Simulation summary

## tetragonal NbSrO2Se [P4/mmm], under 5 GPa
AM05 results
mean atomic volume: 16 Å³ per atom

## PtAgCu3 [R3m], +2.4% biaxial strain in the (11-20) plane
EAM (force field) results
mean atomic volume: 14 Å³ per atom

## orthorhombic NbTaP2 [Pmm2]
DFT-r2SCAN results
mean atomic volume: 16 Å³ per atom

## Pt2NiAg2Cu7 [Pmmm], -3.6% biaxial strain in the (001) plane
EAM (force field) results
mean atomic volume: 13 Å³ per atom

## PbSe [P63/mmc]
GFN1-xTB (tight binding) results
mean atomic volume: 32 Å³ per atom
experiment: PbSe (Fm-3m): volume = 28.67 Å³/atom (298 K, diffraction)

## trigonal Al2GaInN4 [P3m1], +1% equibiaxial strain in (0001)
PET-OMat-S+D3(BJ) (machine-learned potential) results
mean atomic volume: 12 Å³ per atom

## TiVC2 [R-3m], -2% biaxial strain in the (11-20) plane
DFT-r2SCAN results
mean atomic volume: 9 Å³ per atom

## hexagonal Au3PtTh2 [P-6m2]
DFT-PBEsol results
mean atomic volume: 22 Å³ per atom